| Crystal | Space group | Case | Theory | Remark | Result | expt. |
|---|---|---|---|---|---|---|
| W3MoTe8 | Pm | +3% biaxial strain in the (001) plane, other dimensions held | PBEsol | - | density of states N(E) averaged over approximately E$_{F}$ ± 0.4 eV 0.346 states/eV per atom | - |
| h-boron nitride | P6$_{3}$/mmc, No. 194 | uniaxial [0001] strain of -2.4%, laterally clamped | rev-vdW-DF2 | - | elastic strain energy 0.854 meV/atom; uniaxial tensile stress (negative in compression) -1.003 GPa | - |
| vacancy-ordered double perovskite K2PtBr6 | Fm-3m | on the lattice of K2PtCl6 | PBE | doubtful | static k value 8 | - |
| FeCoNi | I4mm, No. 107 | - | WC | - | density of states N(E) averaged over approximately E$_{F}$ ± 0.2 eV 1.136 states/eV per atom; mean Fermi speed 2.642 10⁵ m/s; spin polarization P close to the Fermi level -64.21 %; largest atomic spin magnetic moment 2.464 Bohr magnetons | - |
| ZrSi$_{3}$O$_{8}$ | P3m1, No. 156 | - | PBEsol | - | formation enthalpy -2.9 eV/atom | - |
| NbVN2 | P3m1 | - | PET-MAD-S 1.6 (machine-learned potential) | - | cell volume per atom 12 Å³ per atom | - |
| NiCrO4 | Cmcm | +1% uniaxial strain along [100] | r²SCAN | - | lattice parameter a 5.524 angstrom; length of lattice vector b 8.130 angstrom; unit-cell parameter c 6.080 angstrom; ρ 4.249 g/cm^3; mean NN distance 1.714 angstrom; shortest Ni–neighbor distance in the first coordination shell 1.973 angstrom | NiCrO4 (Cmcm): a = 5.484, b = 8.22 Å (powder, X-ray diffraction, on the paper's own axes) |
| IrO2 | P42/mnm | +2% uniaxial strain along [001], other dimensions held | SCAN | - | calculated electronic band gap 0.0 eV | unstrained IrO2 (rutile, P42/mnm): band gap 0 eV (metallic, no gap) |